rhombohedral hafnium sulfide Hf$_3$S [R$\bar{3}$c] by rev-vdW-DF2 -> calculated band gap 0.0 eV
KRhO2 [R3m] by TASK -> calculated band gap 2.0 eV
tetragonal barium iron carbide BaFe$_2$C$_2$ [I4/mmm], +3% biaxial strain in (001), no Poisson relaxation by MN12-SX -> calculated band gap 0.0 eV
SnCd2Zn2Te5 [R3m] by GW (G₀W₀@r2SCAN) -> calculated band gap 1.3 eV
rhombohedral ordered Cd$_{0.2}$Zn$_{0.8}$Se [R3m] by HISS -> calculated band gap 2.4 eV [observed: Cd0.2Zn0.8Se (alloy, zincblende, F-43m): band gap = 2.37 eV (film, 300 K, spectroscopic ellipsometry)]
NiSi2 [Fm-3m] by r2SCAN meta-GGA -> calculated band gap 0.0 eV
rhombohedral Ga$_5$Al$_2$P$_4$As$_3$ [R3m] by r2SCAN meta-GGA -> calculated band gap 1.6 eV
orthorhombic lead germanide Pb$_3$Ge$_5$ [Amm2] by SCAN -> calculated band gap 0.0 eV